Within r2SCAN0, orthorhombic La2TiO5 (-2% biaxial strain in the (010) plane) is found to have a theoretical smallest direct gap of 6.420 eV. Within WC, merenskyite (PdTe2) is found to have a volume of 23.9 Å³ per atom. Measurements on it find a volume of 23.90 Å³/atom (113 K, diffraction).